CdCl8Zn3 [R-3m, no. 166]; DFT-LDA; theoretical lowest direct bandgap 4.041 eV
GaIn3Se3Te [Cm, no. 8], isolated sheet, 2-layer stack; HSE06@PBE; theoretical lowest direct bandgap 1.636 eV
GST-124 [R3m, no. 160], isolated sheet, 1-layer slab; HSEsol; theoretical lowest direct bandgap 0.650 eV
Cd2SnO4 [Pbam], (010) surface, 15.2 Å film; HSE06@PBE; theoretical lowest direct bandgap 1.734 eV
BO4Sb [I-4, no. 82], (100)-oriented surface, t_film = 12.0 Å; rSCAN; theoretical lowest direct bandgap 3.086 eV
MgCdS2 [P3m1], (11-20) surface, 8.1 Å film; PBE+D3; theoretical lowest direct bandgap 2.532 eV
HfTiO4 [P21212]; HSE06 hybrid DFT; theoretical lowest direct bandgap 4.319 eV
In3P2Sb [I-4m2, no. 119], (100)-oriented surface, t_film = 8.6 Å; HSE06+D3(BJ); theoretical lowest direct bandgap 1.412 eV
BrIKRb [P4/mmm, no. 123], (110)-oriented surface, t_film = 14.1 Å; SCAN; theoretical lowest direct bandgap 4.601 eV
mercury(II) telluride, slab model of the (110) surface, roughly 7 angstroms thick; DFT (PBE); theoretical lowest direct bandgap 0.694 eV
Hf3ZrSe8 [C2/m], sheet, 1 layer; PBE+D3(BJ); theoretical lowest direct bandgap 0.464 eV
AlGeNa3Se [Ima2, no. 46]; HSE06@PBE; theoretical lowest direct bandgap 1.235 eV
Pb2STe [P3m1], (11-20) surface, 6.5 Å film; GLLB-SC; theoretical lowest direct bandgap 1.274 eV
tin(IV) oxide [I-4, no. 82]; r2SCAN meta-GGA; theoretical lowest direct bandgap 2.751 eV; vs lab value: SnO2 (P42/mnm): band gap = 3.6 eV (bulk)
HfZrS4 [P2/m]; HSEsol; theoretical lowest direct bandgap 1.592 eV
beta-Si3N4 [P63/m], (0001) surface, 4.4 Å film; HSE06@PBE; theoretical lowest direct bandgap 2.828 eV; vs lab value: bulk Si3N4 (c (cubic), Fd-3m): band gap = 4.8 eV
FH4N-I, (10-10)-oriented surface, t_film = 3.8 Å; DFT-LDA; theoretical lowest direct bandgap 6.000 eV
Al3N4Sc [Cm, no. 8]; DFT-LDA; theoretical lowest direct bandgap 3.737 eV
Cu2S2Se2W [P2, no. 3], isolated sheet, 2-layer stack; PBE+D3(BJ); theoretical lowest direct bandgap 1.495 eV
copper indium disulfide [P3m1, no. 156], (11-20)-oriented surface, t_film = 3.9 Å; PBE+D3(BJ); theoretical lowest direct bandgap 1.078 eV; vs lab value: bulk CuInS2 (I-42d): band gap = 1.55 eV (bulk)
GeSiO4 [I41md], (110) surface, 8.7 Å film; HSE06@PBE; theoretical lowest direct bandgap 4.607 eV
Cd3HgTe5Zn [Cm, no. 8], (010)-oriented surface, t_film = 4.5 Å; PBE0@PBE; theoretical lowest direct bandgap 3.279 eV
HfSe8Zr3 [P-3m1, no. 164], isolated sheet, 2-layer stack; HSE06@PBE; theoretical lowest direct bandgap 1.105 eV
chalcopyrite MgSnAs2 [I-42d], (110) surface, 6.5 Å film; HSE06@PBE; theoretical lowest direct bandgap 1.165 eV
BeZnO2 [I-42d], (110) surface, 9.1 Å film; HSE06@PBE; theoretical lowest direct bandgap 4.542 eV
yttrium(III) oxide [R-3c, no. 167], (0001)-oriented surface, t_film = 7.6 Å; HSE06@PBE; theoretical lowest direct bandgap 4.346 eV; vs lab value: bulk Y2O3 (bixbyite, Ia-3): band gap = 5.5 eV
alpha-lead difluoride, (010)-oriented surface, t_film = 3.9 Å; HSE06@PBE; theoretical lowest direct bandgap 5.977 eV; vs lab value: bulk PbF2 (CaF2 type, Fm-3m): band gap = 5.0 eV (approximate)
1T-SnSe2 [P-3m1], sheet, 4 layers; r2SCAN+rVV10; theoretical lowest direct bandgap 1.149 eV; vs lab value: bulk SnSe2 (P-3m1): smallest direct gap = 1.62 eV (optical measurement)
zirconium(IV) silicate [I4_1/amd, no. 141]; HSE06@PBE; theoretical lowest direct bandgap 7.157 eV
CdCl2 [R-3m], sheet, 4 layers; HSE06@PBE; theoretical lowest direct bandgap 4.917 eV; vs lab value: bulk CdCl2 (R-3m): band gap = 6.4 eV (single crystal, near-normal-incidence reflectance)
thortveitite-type Cd2As2O7 [C2/m]; HSE06@PBE; theoretical lowest direct bandgap 3.536 eV
Na3Cl2Br [I4/mmm], (110) surface, 5.7 Å film; DFT-LDA; theoretical lowest direct bandgap 4.655 eV